First-principles data

MgAg2TiS4 [I-4] by GGA-PBEsol → volume 21.9 Å³ per atom
Au₃Pd₃V₂ [Fmmm, no. 69] by r²SCAN → magnetic moment 0.66 μB per atom
RuCs₄O₄ [I4/m, no. 87], (001) surface, d_slab = 11.8 Å by r²SCAN (remark: not the ground state) → ionization energy 2.17 eV
BaSrIn [F-43m], (110) surface, 8.6 Å film by HSE03 → density of states within about 0.2 eV of the Fermi level 1.403 states/eV per atom
stibnite Sb₂S₃ [Pnma, no. 62], point defect Pb_Sb (3-fold site), 1/16 substitution by r2SCAN+rVV10+SOC (remark: doubtful: it includes the strain energy of another functional's geometry) → substitution energy 0.34 eV
Ir₂YO₆, (112̄0) surface slab, film thickness ~10 Å, plane indexed on the ordered lattice, N replacing the outermost O atoms by HSE → work function 6.28 eV
Mg2CrFeAl2O8 [Imm2] by HSE (remark: not the ground state) → largest spin moment on one atom 3.991 μB, energy of mixing from MgFeAlO4 and MgCrAlO4 in the Imma structure 2.113 meV/atom
Sr2SnO4 [P42/ncm], Hf substituting for Sn, 1 in 4 by MS0 (remark: doubtful: it includes the strain energy of another functional's geometry) → substitution energy -5.70 eV
Pd₂PtTe₃Se₃ [R3, no. 146], 2D sheet, 1L by rVV10 → calculated band gap 0.48 eV
Mo₄Ta₅Hf [P4/mmm, no. 123] by MACE-MPA-0 (machine-learned potential) → formation energy -0.13 eV per atom
YBiO4 [C2/c] by vdW-DF3-opt2 → electron effective mass 0.33 electron masses
Nb₄MnTi₁₅Hf₄N₂₄ [I4mm, no. 107] by r²SCAN → lattice constant a 6.136 Å, lattice constant c 25.95 Å
Sc2Zr2N3 [C2/m] by HSE → calculated band gap 0.00 eV
AgFeKF₆ [C2, no. 5], (100) surface, d_slab = 8.8 Å by r²SCAN → magnetic moment 0.44 μB per atom
VYO₄ [Cmcm, no. 63], point defect Hf_Y, 1/6 substitution by HSEsol → calculated widest gap near the Fermi level 4.048 eV, calculated gap between filled and empty levels 0.166 eV, net spin moment of the cell 1 μB, largest spin moment on one atom 0.376 μB; vs experiment: undoped VYO4 (zircon, I41/amd): band gap = 3.8 eV (single crystal, optical absorption and reflectance)
Au2Al [Fm-3m], (110) surface, 12.7 Å film by GGA-PBEsol (remark: doubtful) → density of states within about 0.2 eV of the Fermi level 0.434 states/eV per atom